With revTPSS, we obtain for Al3B3N4As2 (P3m1) (on the lattice of Al3B3N4P2) a density of electronic states g(E) within roughly 0.4 eV on either side of the Fermi level of 0.123 states/eV per atom.
Calculations on Zr3Nb3C2N4 (P4mm) (+3% biaxial strain in the (001) plane, other dimensions held) with DFT (PBE) yield a density of electronic states g(E) within roughly 0.4 eV on either side of the Fermi level of 0.393 states/eV per atom and a mean biaxial stress (tension positive) of 17.37 GPa.
With PW91, we obtain for a sheet of MoW3S7Te (-1.2% in-plane biaxial strain) a hole effective mass m_h* harmonically averaged over directions of 0.510 m_e.
Calculations on B20 cobalt monosilicide (P213, #198) with GFN1-xTB (tight binding) yield an atomic volume of 11.5 Å^3/atom.
With r2SCAN+rVV10, we obtain for lead(II) sulfide (PbS) (Pnma, #62) (in the SnS lattice) a computed bandgap energy of 0.00 eV. When unstrained PbS (phase not stated) is measured, the band gap is 0.41 eV (bulk value).
Calculations on In2Zn (I4/mcm, #140) with PET-OMAD-S (machine-learned potential) yield an atomic volume of 21.5 Å^3/atom.
With DFT (PBEsol), we obtain for anhydrite (CaSO4) (Cmcm) (+1% biaxial strain in the (100) plane, other dimensions held) a total (electronic + ionic) dielectric constant of 7.4. In experiments on unstrained CaSO4 (Cmcm), the static permittivity is 5.66.
With DFT (LDA), we obtain for a sheet of GeI2 an EA of 3.92 eV.
With DFT (PBE), we obtain for TiSnPbSrO6 (I-4, #82) (+1.5% (100) biaxial strain) a hole effective mass m_h* harmonically averaged over directions of 1.194 m_e.
With SCAN, we obtain for cesium lead trichloride (CsPbCl3) (Pm-3m, #221) (in the CsHgCl3 lattice) a bulk modulus B_0 of 59 GPa. Measurements on unstrained CsPbCl3 (cubic perovskite, Pm-3m) find a bulk modulus of 20.5 GPa (single crystal, 323 K, adiabatic, Hill average from single-crystal elastic constants, ultrasonic pulse).
With DFT (PBE), we obtain for Ni20Mn2HfP6 (Fm-3m, #225) a heat of formation of -0.45 eV per atom.
Calculations on NiAgNa3O3 (Cc, #9) with DFT (r2SCAN) yield a net spin moment of 0.25 μB/atom.
Calculations on YSc3InN5 (Cm) (+2.4% uniaxial strain along [010]) with DFT (LDA) yield a maximum first-shell In–neighbour separation r_max of 2.389 angstrom and a strain averaged over the two transverse directions of -0.506 %.
With DFT (LDA), we obtain for Pb4SiC3 (P3m1, #156) (at 6 GPa) an atomic volume of 17.6 Å^3/atom.
With EAM (force field), we obtain for TiCoNi2Al2 (Amm2) (remark: doubtful: it relaxed to a cell whose proportions differ from the given one's by over 8%) an atomic volume of 14.0 Å^3/atom.
With DFT (PBEsol), we obtain for yttrium tantalate (YTaO4) (Pmn21, #31) (remark: without LO-TO splitting) a highest-frequency Γ mode without LO–TO splitting of 953 cm⁻¹. When YTaO4 (C2/c) is measured, the highest zone-centre phonon is 825 cm⁻¹ (powder, Raman at room temperature).
With DFT (PBE), we obtain for ordered Sn0.5Si0.5O2 (P-3m1, #164) (remark: doubtful) a hole effective mass m_h* harmonically averaged over directions of 2.466 m_e.
Calculations on rutile-type silicon dioxide with DFT (PBEsol) yield an atomic volume of 7.9 Å^3/atom. Experiment gives it a volume of 7.75 Å³/atom (diffraction).
With PET-OMAD-S (machine-learned potential), we obtain for wurtzite ZnSe (P63mc) (-2.4% biaxial strain in the (10-10) plane) an atomic volume of 21.8 Å^3/atom. Experimentally, unstrained ZnSe (P63mc) has a volume of 22.39 Å³/atom (diffraction).
With DFT (LDA), we obtain for Mg3SeTe2 (I-4m2) an effective mass of electrons of 0.18 m_e.
With DFT (PBE), we obtain for HfBaH6 (R-3m, #166) (at 3 GPa) a density of electronic states g(E) within roughly 0.2 eV on either side of the Fermi level of 0.078 states/eV per atom.
Calculations on ZrSiN2O (P21) with DFT (PBE) yield an average nearest-neighbor distance at the 4-coordinate Zr site of 2.049 angstrom.
Calculations on a sheet of GaSbSe2Te (+1.5% biaxial strain in its plane) with DFT (PBEsol) (remark: without LO-TO splitting) yield a highest-frequency Γ mode without LO–TO splitting of 214 cm⁻¹.
With DFT (LDA), we obtain for ordered Ge0.5Sn0.5N (R-3m, #166) (at 5 GPa) an atomic volume of 12.1 Å^3/atom.